Simulation summary

| Formula | Space group | Case | expt. | Theory | Atomic volume [Å³/atom] |
|---|---|---|---|---|---|
| silicon disulfide (SiS2) | I-4, tetragonal | - | SiS2 (I-42d): volume = 21.34 Å³/atom (diffraction) | DFT-HSE06 | 27.9 |
| TcMgC2 | P6_3/mmc, hexagonal | - | - | DFT-r2SCAN | 10.3 |
| SnZnSe3 | C222_1, orthorhombic | - | - | r2SCAN+rVV10 | 26.6 |
| Hf3CN | Fddd, orthorhombic | - | - | DFT-r2SCAN | 14.4 |
| alpha-gallium germanium telluride | - | - | - | r2SCAN+rVV10 | 27.7 |
| SnHgAs2 | I-42d, tetragonal | - | - | r2SCAN+rVV10 | 28.1 |
| Au4Ag4Li | I4/mmm, tetragonal | - | - | DFT-r2SCAN | 17.0 |
| Ta4Os2C | Fd-3m | - | - | DFT-r2SCAN | 15.2 |
| Ag2YLi2Te4 | P-3m1, trigonal | - | - | optB86b-vdW | 26.0 |
| Mo2MgO4 | Fd-3m, cubic | - | - | r2SCANh | 11.7 |
| InGa3N4 | P-43m | - | - | DFT-r2SCAN | 12.3 |
| BiPbIn | I4_1md, tetragonal | - | - | r2SCAN+rVV10 | 30.1 |
| Sn3In4 | R-3m, rhombohedral | - | - | DFT-r2SCAN | 26.8 |
| Ta2TiO6 | P4_2/mnm, tetragonal | without spin polarization | - | r2SCAN+U | 11.5 |
| HgAsO3 | P-31m | - | - | r2SCAN+rVV10 | 15.6 |
| Mg5WC4 | Pmmn | - | - | r2SCANh | 13.7 |
| barium molybdate (BaMoO4) | P2_1/c, monoclinic | - | BaMoO4 (I41/a): volume = 16.67 Å³/atom (298 K, diffraction) | r2SCAN+U | 17.2 |
| NbTaSe6 | Pm, monoclinic | - | - | rev-vdW-DF2 | 21.4 |
| Hf2CaN3 | Pnma, orthorhombic | - | - | DFT-r2SCAN | 12.3 |
| InAl4N5 | Cmc21 | - | - | r2SCAN+rVV10 | 11.2 |
| SnGeC6 | P6_3mc, hexagonal | - | - | DFT-PBEsol | 23.0 |
| CrYGeO5 | Pbam, orthorhombic | - | - | r2SCAN+U | 11.0 |
| NbTaZrON4 | Cmc2_1, orthorhombic | - | - | SCAN | 13.2 |
| PdFe3 | Fm-3m, cubic | - | PdFe3 (Pm-3m): volume = 13.91 Å³/atom (diffraction) | DFT-r2SCAN | 12.9 |
| Ag2LiGe | Fm-3m, cubic | - | volume = 15.82 Å³/atom (diffraction) | DFT-r2SCAN | 16.1 |
| Ni4Mg3O8 | P1, triclinic | - | - | r2SCAN+U | 9.5 |
| Sc3S4 | I4/mmm, tetragonal | - | - | r2SCAN+rVV10 | 19.5 |
| Nb2BeSi3 | Amm2 | - | - | DFT-r2SCAN | 14.2 |
| RbAg3Sc2Te5 | Cmcm | - | - | DFT-r2SCAN | 29.4 |
| Pd2HoB2C | I4/mmm, tetragonal | - | - | DFT-r2SCAN | 12.6 |
| Na2PO3 | C2/m, monoclinic | - | - | r2SCAN+rVV10 | 12.8 |
| NiTe2O5 | Pnma | - | volume = 14.20 Å³/atom (diffraction) | r2SCAN+U | 14.4 |